Simulation summary

Within SevenNet-0 (machine-learned potential), orthorhombic AgLaMgGe2 in F222 is found to have a volume per atom of 21.8 Å3/atom.
SrSnF6 in R-3m was studied in r2SCAN+rVV10, where its volume per atom equals 13.5 Å3/atom.
Within DFT (PBEsol), cubic Pt4ZrMg3 in Im-3m is found to have a volume per atom of 16.3 Å3/atom.
Within DFT (PBEsol), hexagonal CuY in P63/mmc is found to have a volume per atom of 21.7 Å3/atom.
triclinic Mg2AsP7 in P1 was studied in DFT (PBEsol), where its volume per atom equals 19.8 Å3/atom.
rhombohedral Ga4BAs5 in R3m (-0.5% strain applied along the [11-20] axis) was studied in GFN1-xTB (tight binding), where its volume per atom equals 21.7 Å3/atom.
Within HSE06 hybrid DFT, tetragonal AlAg2MgBa in I-4m2 is found to have a volume per atom of 25.6 Å3/atom.
hexagonal Te2Se in P63mc (under 3 GPa) was studied in rVV10, where its volume per atom equals 29.4 Å3/atom.
HfRhNiCu in Pmmm (+1.6% biaxial strain in the (001) plane) was studied in HSE06 hybrid DFT, where its volume per atom equals 14.1 Å3/atom.
Experimentally, unstrained Rh3Ta (Pm-3m) has a volume of 14.38 Å³/atom (diffraction). Within PET-OMAD-S (machine-learned potential), L12 Rh3Ta (-3.6% strain applied along the [110] axis) is found to have a volume per atom of 13.9 Å3/atom.
tetragonal RhIrCuW in I-4m2 was studied in r2SCAN meta-GGA, where its volume per atom equals 13.8 Å3/atom.
Within DFT (PBEsol), tetragonal InZrY2N in P4/mmm is found to have a volume per atom of 20.2 Å3/atom.
Experiment gives unstrained WS2 (R3m) a volume of 17.74 Å³/atom (diffraction). 3R-tungsten disulfide in R3m ((0001)-plane biaxial strain: +2.4%) was studied in rev-vdW-DF2, where its volume per atom equals 18.6 Å3/atom.
tetragonal B2NP in P-4m2 ((001)-plane biaxial strain: +2.4%) was studied in LAK, where its volume per atom equals 9.2 Å3/atom.
Li2Tl2STe3 in C2 (-1% biaxial strain in the (001) plane) was studied in r2SCAN meta-GGA, where its volume per atom equals 31.1 Å3/atom.
HfCoNiSi2 in I-4m2 was studied in HSE06 hybrid DFT, where its volume per atom equals 13.5 Å3/atom.